{"formula": "cadmium carbodiimide", "sg": "R3̄m", "case": "-0.8% isotropic strain within the (0001) plane", "xc": "vdW-DF-cx", "calculated direct gap Eg,dir [eV]": 2.491}
{"formula": "Y₂OS₂", "sg": "P4/nmm", "case": "in the unit cell of Bi₂OS₂", "xc": "r²SCAN", "calculated direct gap Eg,dir [eV]": 0.459}
{"formula": "RuGa₂", "sg": "Fddd", "case": "+1% biaxial (001) strain at constant perpendicular cell length", "xc": "GW (G0W0 from r2SCAN)", "calculated direct gap Eg,dir [eV]": 1.464}
{"formula": "Mg₂HgZnS₄", "sg": "Cm", "case": "+3% isotropic strain within the (010) plane", "xc": "PBEsol+D3(BJ)", "calculated direct gap Eg,dir [eV]": 1.275}
{"formula": "CaTiN₂", "sg": "Pmmn", "xc": "BLYP", "calculated direct gap Eg,dir [eV]": 0.797}
{"formula": "K₂CuAuCl₆", "sg": "I4/mmm", "case": "+1.5% biaxial (001) strain at constant perpendicular cell length", "xc": "HSE", "calculated direct gap Eg,dir [eV]": 1.345, "strain energy per atom [meV/atom]": 0.386, "average of the two in-plane principal stresses (tension taken as positive) [GPa]": 0.474}
{"formula": "C₂₆H₁₂S₈", "sg": "P1̄", "xc": "HSE06+D3(BJ)", "calculated direct gap Eg,dir [eV]": 2.087}
{"formula": "Rb₂SiH₆", "sg": "Fm3̄m", "case": "-2% isotropic strain within the (111) plane", "xc": "r2SCAN0", "calculated direct gap Eg,dir [eV]": 4.648, "strain energy per atom [meV/atom]": 1.687, "average of the two in-plane principal stresses (tension taken as positive) [GPa]": -0.852}
{"formula": "ilmenite-type LiNbO3", "sg": "R-3", "measured": "LiNbO3 (R3c): smallest direct gap 3.9 eV (single crystal, 298 K, direct transition)", "xc": "r²SCAN", "calculated direct gap Eg,dir [eV]": 4.397}
{"formula": "oxalonitrile", "sg": "Pbca", "case": "-2% isotropic strain within the (001) plane", "xc": "GW (G0W0 from r2SCAN)", "calculated direct gap Eg,dir [eV]": 8.961}
{"formula": "palmierite-type barium orthovanadate", "case": "+1% isotropic strain within the (0001) plane", "measured": "unstrained Ba3V2O8 (R-3m): band gap 3.8 eV (powder, diffuse reflectance)", "xc": "GW (G0W0 from r2SCAN)", "calculated direct gap Eg,dir [eV]": 6.435}
{"formula": "C₂I₄O₂Pt₂", "sg": "C2/c", "case": "+1.6% biaxial (010) strain at constant perpendicular cell length", "xc": "HSE06+D3(BJ)", "calculated direct gap Eg,dir [eV]": 2.639}